First-principles data

formula, space group, system, experiment, theory, result
β-Si3N4, P63/m, -, "Si3N4 (c (cubic), Fd-3m): band gap = 4.8 eV", HSE06@PBE, theoretical minimum direct band gap 5.970 eV
InAlAsSb, P3m1, +0.5% uniaxial strain along [11-20], -, DFT-PBEsol, atomic volume 28.6 Å^3/atom
Li2CdZnP2, R3m, -, -, DFT-PBEsol, length of lattice vector a 4.144 Å; c lattice constant 20.36 Å; density 4.173 g/cm^3; ⟨dNN⟩ 2.487 Å; shortest P nearest-neighbour distance 2.435 Å; maximum first-shell P–neighbour separation r_max 2.681 Å
CsCl-type NiAl, -, lattice fixed to that of IrAl, "NiAl (Pm-3m): Poisson's ratio = 0.31 (single crystal, aggregate average of measured single-crystal constants); unstrained NiAl (Pm-3m): C11 = 211.5 GPa (single crystal); unstrained NiAl (B2, Pm-3m): C12 = 143.2 GPa; unstrained NiAl (Pm-3m): shear modulus = 76 GPa, Young's modulus = 188 GPa, C44 = 116.8 GPa (single crystal)", CHGNet 0.3.0 (machine-learned potential), G_VRH 28.26 GPa; Hill Young's modulus EH 76.52 GPa; elastic constant C11 112.0 GPa; elastic constant C12 74.87 GPa; elastic constant C44 37.46 GPa; νH 0.354
CsCl-type CsAu, -, -1.2% strain applied along the [001] axis, "unstrained CsAu (Pm-3m): volume = 38.60 Å³/atom (293 K, diffraction)", DFT-PBE, atomic volume 41.5 Å^3/atom
TaZrSi2, Pmc21, on the lattice of HfZrSi2, -, DFT-PBE, ⟨dNN⟩ 2.594 Å; average distance from the Ta site to its 7 nearest neighbors 2.773 Å
In₂TaNb₃Ge₄Sb₂, I4mm, -, -, SevenNet-l3i5 (machine-learned potential), bulk modulus B 125 GPa
Sr₂AlSbO₆, Fm-3m, -, -, PBE+D4, atomic volume 11.9 Å^3/atom
HfTaSi₂, R-3m, -2% strain applied along the [11-20] axis, -, DFT-PBEsol, length of lattice vector a 3.663 Å; c lattice constant 18.28 Å; density 9.883 g/cm^3; ⟨dNN⟩ 2.574 Å; shortest Hf nearest-neighbour distance 2.631 Å; maximum first-shell Hf–neighbour separation r_max 2.636 Å
ordered WSe₁.₅Te₀.₅, P3m1, -, -, HSE06@PBE, theoretical minimum direct band gap 1.419 eV
MoW₂Te₆, -, nanosheet, -, PET-OMAD-S (machine-learned potential), average in-plane Young's modulus of the sheet 87.93 N/m
Mg₄Ga₂O₇, P6₃/mmc, at p = 8 GPa, -, PBE0@PBE, theoretical minimum direct band gap 5.413 eV
cubic CsPbBr3, Pm-3m, +2.25% shear strain between [001] and [110], -, HSEsol, theoretical minimum direct band gap 2.340 eV
ZrTiO4, I-4m2, "+2% biaxial strain in the (001) plane, other dimensions held", -, rigid-ion Morse (force field), energy relative to the unstrained structure 15.79 meV per atom; average in-plane stress (σxx + σyy)/2 (tensile > 0) 9.227 GPa
SnC, Cm, -, -, DFT-PBE, atomic volume 18.5 Å^3/atom
RuSe₂, P-3m1, -, -, r2SCAN+D3(BJ)-ATM, bulk modulus B 62 GPa
ZnGa₂S₄, P1, -, -, DFT-PBEsol, formation enthalpy -0.74 eV per atom
MgZn5S6, P3m1, -, -, SevenNet-0 (machine-learned potential), atomic volume 20.7 Å^3/atom
Ru₇Rh₃, P-6m2, -, -, CHGNet 0.3.0 (machine-learned potential), atomic volume 14.0 Å^3/atom
HfSnGe2O8, I-4, +0.8% uniaxial strain along [001], -, DFT-PBEsol, average transverse strain -0.180 %
wurtzite CuCl, P63mc, -0.8% uniaxial strain along [1-100], unstrained CuCl (F-43m): band gap = 3.35 eV (bulk), DFT-PBE, theoretical band gap Eg 0.56 eV
Nb3WC2, Cm, -1% uniaxial strain along [001], -, DFT-PBEsol, N(E) within ~0.2 eV of EF 0.398 states/eV per atom; energy relative to the unstrained structure 1.755 meV per atom; uniaxial tensile stress (negative in compression) -4.004 GPa
RbPbI₂Br, Pmmm, starting symmetry: Pmmm, -, DFT-PBEsol, atomic volume 43.2 Å^3/atom
ordered Mg₃P₁.₅As₀.₅, R-3m, -, -, PET-OMAD-S (machine-learned potential), wavenumber of the lowest-lying optical phonon at the Brillouin zone centre (negative if imaginary) -49.19 cm^-1